Calculated properties

Task: estimate the r2SCAN result for triclinic Na<sub>2</sub>Mn<sub>3</sub>O<sub>7</sub> (space group P-1, triclinic).
Answer: heat of formation -2.06 eV per atom

Q: What does r2SCAN give for hexagonal Ti<sub>3</sub>V<sub>2</sub>Ge<sub>3</sub> (space group P6<sub>3</sub>/mcm, hexagonal)?
A: The heat of formation is -0.69 eV per atom.

Q: What does r²SCAN+U give for orthorhombic Cd<sub>2</sub>OS (space group Pna2<sub>1</sub>, orthorhombic)?
A: The heat of formation is -1.02 eV per atom.

Task: estimate the r2SCAN result for hexagonal Sc<sub>4</sub>SbS<sub>3</sub> (space group P6<sub>3</sub>/mmc, hexagonal).
Answer: heat of formation -1.84 eV per atom

Q: What does r2SCAN give for tetragonal ZnGa<sub>2</sub>S<sub>4</sub> (space group P-42m, tetragonal)?
A: The heat of formation is -0.88 eV per atom.

Q: What does r2SCAN give for orthorhombic HfCoGe (space group Pnma, orthorhombic) (NSP calculation)?
A: The heat of formation is -0.61 eV per atom.

Task: estimate the r2SCAN result for LuGa(BO3)2 (space group R-3).
Answer: heat of formation -2.83 eV per atom

Task: estimate the r2SCAN result for tetragonal HfNb<sub>2</sub>H<sub>4</sub> (space group I4<sub>1</sub>/a, tetragonal).
Answer: heat of formation -0.33 eV per atom

Task: estimate the r2SCAN result for bixbyite Sc<sub>2</sub>O<sub>3</sub> (NSP calculation).
Answer: heat of formation -3.86 eV per atom
Experiment gives Sc2O3 (Ia-3) a formation enthalpy of -455.6 kcal/mol, or -3.951 eV/atom (298 K).

Task: estimate the r²SCAN+rVV10 result for monoclinic Rb<sub>2</sub>SiS<sub>3</sub> (space group C2/m, monoclinic).
Answer: heat of formation -1.32 eV per atom

Task: estimate the r2SCAN result for orthorhombic In<sub>4</sub>SnO<sub>7</sub> (space group Pmn2<sub>1</sub>, orthorhombic).
Answer: heat of formation -1.51 eV per atom

Q: What does r2SCAN give for Sr8Bi4O17 (space group Cm)?
A: The heat of formation is -2.19 eV per atom.

Q: What does r2SCAN give for antiperovskite Co<sub>3</sub>InN?
A: The heat of formation is 0.00 eV per atom.

Task: estimate the r2SCAN result for monoclinic Sr<sub>4</sub>Nb<sub>5</sub>O<sub>15</sub> (space group C2/m, monoclinic).
Answer: heat of formation -3.12 eV per atom

Task: estimate the r²SCAN+rVV10 result for orthorhombic HgCd<sub>2</sub>Se<sub>2</sub>S (space group Cmc2<sub>1</sub>, orthorhombic).
Answer: heat of formation -0.56 eV per atom

Task: estimate the r2SCAN result for tetragonal KAlTe<sub>2</sub> (space group I4/mcm, tetragonal).
Answer: heat of formation -0.96 eV per atom

Q: What does r2SCAN give for Cr2Rh5 (space group C2/c)?
A: The heat of formation is -0.11 eV per atom.

Task: estimate the HSE06 result for tetragonal Bi<sub>2</sub>NiO<sub>6</sub> (space group P4<sub>2</sub>/mnm, tetragonal).
Answer: heat of formation -0.88 eV per atom

Q: What does r2SCAN give for tetragonal Cu<sub>2</sub>InAlS<sub>4</sub> (space group I-4, tetragonal)?
A: The heat of formation is -0.80 eV per atom.

Q: What does r2SCAN give for cubic Li<sub>2</sub>S?
A: The heat of formation is -1.51 eV per atom.
When it is measured, the formation enthalpy is -441.4 kJ/mol (298 K).

Q: What does r²SCAN+rVV10 give for InGeTe3 (space group R-3)?
A: The heat of formation is -0.27 eV per atom.

Task: estimate the HSEsol result for monoclinic Cs<sub>2</sub>GeTe<sub>4</sub> (space group P2<sub>1</sub>/c, monoclinic).
Answer: heat of formation -0.67 eV per atom

Q: What does r2SCAN give for LaMg2Ni (space group Cmcm)?
A: The heat of formation is -0.21 eV per atom.

Q: What does r2SCAN give for orthorhombic PrSi (space group Pnma, orthorhombic)?
A: The heat of formation is -0.81 eV per atom.

Q: What does r2SCAN give for monoclinic CsAg<sub>3</sub>Se<sub>2</sub> (space group C2/m, monoclinic)?
A: The heat of formation is -0.54 eV per atom.

Task: estimate the r2SCAN result for C1b MnNiSb.
Answer: heat of formation -0.38 eV per atom

Task: estimate the r2SCAN result for rhombohedral Li<sub>8</sub>PtO<sub>6</sub> (space group R-3, rhombohedral).
Answer: heat of formation -1.80 eV per atom

Q: What does r²SCAN+U give for monoclinic Ba<sub>2</sub>V<sub>3</sub>O<sub>9</sub> (space group P2<sub>1</sub>, monoclinic)?
A: The heat of formation is -2.85 eV per atom.

Q: What does r2SCAN give for monoclinic Li<sub>2</sub>CO<sub>3</sub>?
A: The heat of formation is -2.02 eV per atom.
In the lab, it shows a formation enthalpy of -1200 kJ/mol (thermochemical compilation).

Q: What does r2SCAN give for hexagonal SrP (space group P-62m, hexagonal)?
A: The heat of formation is -1.25 eV per atom.

Q: What does r2SCAN give for monoclinic Mn<sub>3</sub>Pd<sub>7</sub> (space group C2/m, monoclinic)?
A: The heat of formation is -0.41 eV per atom.

Task: estimate the r²SCAN+rVV10 result for orthorhombic RbGe<sub>3</sub>As<sub>3</sub> (space group Pnma, orthorhombic).
Answer: heat of formation -0.26 eV per atom